First-principles data

HfZrV6Ge4 (space group Amm2) (+2.4% biaxial strain in the (001) plane) was studied in MACE-MPA-0 (machine-learned potential), where its volume equals 16.0 Å³ per atom.
InGaZnO4 (space group R3m) was studied in PET-MAD-S 1.6 (machine-learned potential), where its volume equals 11.6 Å³ per atom.
Within DFT-LDA, Ba3Cr2O8 (space group R-3m) (+2.25% biaxial strain parallel to (10-10)) is found to have a volume of 15.1 Å³ per atom. When unstrained Ba3Cr2O8 (R-3m) is measured, the volume is 15.74 Å³/atom (diffraction).
Within PET-OMAD-S (machine-learned potential), Zr5Sb4 (space group P6_3/mcm) (-1% biaxial strain parallel to (11-20)) is found to have a volume of 21.2 Å³ per atom.
Nb5VRhNi (space group Pmm2) was studied in PET-OMat-S (machine-learned potential), where its volume equals 16.4 Å³ per atom.
LaRu2FeO6 (space group R3) (-1.2% biaxial strain parallel to (0001)) was studied in r2SCAN meta-GGA, where its volume equals 11.6 Å³ per atom.
Within r2SCAN meta-GGA, CePtSi (space group I41md) is found to have a volume of 20.7 Å³ per atom.
Within DFT (PBEsol), Ba2ZnAl (space group Imm2) (-1.5% biaxial strain in the (100) plane) is found to have a volume of 30.0 Å³ per atom.
Within PET-OMAD-S (machine-learned potential), Ti3NbCoAl5 (space group P4mm) is found to have a volume of 15.0 Å³ per atom.
Hf2Ti2NbN5 (space group R-3m) (+1.2% biaxial strain parallel to (0001)) was studied in HSE06 hybrid DFT, where its volume equals 10.7 Å³ per atom.
Within optB88-vdW, Ce2N2Cl5 (space group Cmmm) (remark: doubtful: the cell isn't fully relaxed) is found to have a volume of 27.4 Å³ per atom.
Within r2SCAN-L, ordered PbNb0.5Ta0.5O3 (space group P4/mmm) (at p = 4 GPa) is found to have a volume of 13.2 Å³ per atom.
PuPd3C (space group Pm-3m) was studied in MS-PBEl, where its volume equals 15.7 Å³ per atom.
Within r2SCAN meta-GGA, TiZr3Ni4 (space group Pmmm) is found to have a volume of 15.6 Å³ per atom.
Within r2SCAN meta-GGA, ordered In0.5Ga0.5P0.5As0.5 (space group Cm) (ε_[001] = +2%, uniaxial) is found to have a volume of 24.5 Å³ per atom.
Within r2SCAN+D3(BJ), SiSe2 (space group Ibam) (at 4 GPa) is found to have a volume of 23.5 Å³ per atom. Experimentally, SiSe2 (Ibam) at ambient pressure has a volume of 28.28 Å³/atom (diffraction).